Computed values

PBEsol0 gives cubic caesium calcium bromide a computed VBM–CBM gap of 6.1 eV.
r²SCAN gives tetragonal KScZr2O6 (space group P4/mmm) a computed VBM–CBM gap of 2.0 eV.
HSE03 predicts that trigonal SnGeS2Se2 (space group P3m1) has a computed smallest valence-to-conduction band gap at the same k-point of 1.042 eV.
As measured, ZnS (P63mc) has a bulk modulus of 76.4 GPa (single crystal). DFT-LDA predicts that 2H-zinc(II) sulfide has a B0 of 87 GPa.
r²SCAN gives CsOs2O6 (space group Fd-3m) (at 12 GPa) a volume of 14 Å^3/atom.
optB86b-vdW predicts that Au2PbS3 (space group Cc) (-0.5% uniaxial strain along [010]) has a harmonic average of the effective mass of holes over crystal directions of 0.392 m0.
When unstrained GaP (zincblende, F-43m) is measured, the shear modulus is 58 GPa (isotropic polycrystal average), the Young's modulus is 142.9 GPa (isotropic polycrystal average) and the Poisson's ratio is 0.307. PET-OMAD-S (machine-learned potential) gives cubic gallium(III) phosphide (GaP) (space group F-43m) (at the lattice parameters of InP) an arithmetic mean of the Voigt and Reuss shear moduli of 35.15 GPa, an E_Hill of 68.98 GPa, an elastic constant C11 of 62.85 GPa, an elastic constant C12 of 1.81 GPa, an elastic constant C44 of 38.63 GPa and a ν (Hill average) of -0.019.
GGA-PBEsol gives orthorhombic BST 50/50 (BaSrTi2O6) (space group Pmm2) a volume of 12 Å^3/atom.
PET-OMat-S (machine-learned potential) predicts that tetragonal TaAl (space group P4/mmm) (uniaxial ε_[001] = +2%, ε⊥ = 0) has an energy relative to the unstrained structure of 5.320 meV/atom and a uniaxial stress σ (positive in tension) of 5.048 GPa.
DFT-LDA gives cubic KSrHfBiO6 (space group F-43m) (+2.25% isotropic strain within the (001) plane) a harmonic average of the effective mass of holes over crystal directions of 1.374 m0.
optB88-vdW predicts that Ni3In3Sn2 (space group Pmm2) has a formation enthalpy of 0.2 eV/atom.
LAK gives trigonal HfMoCN (space group P3m1) (-3% isotropic strain within the (0001) plane) a density of states N(E) averaged over approximately EF ± 0.2 eV of 0.341 states/eV per atom and an avg. Fermi velocity vF of 3.776 10⁵ m/s.
GGA-PBE predicts that NiAg (space group P-6m2) has an avg. Fermi velocity vF of 2.917 10⁵ m/s.
PET-OMat-S+D3(BJ) (machine-learned potential) gives trigonal ordered Cd0.5Zn0.5O (space group P3m1) (-1.5% isotropic strain within the (0001) plane) an energy relative to the unstrained structure of 2.926 meV/atom and an average in-plane normal stress (+ tensile, − compressive) of -2.189 GPa.
GGA-PBEsol predicts that orthorhombic ordered Hf0.25Ti0.75Si (space group Pmm2) has a volume of 15 Å^3/atom.
PBE+U predicts that monoclinic Na2FeSe2O8 (space group C2/c) has a highest spin moment of any atom of 3.770 Bohr magnetons.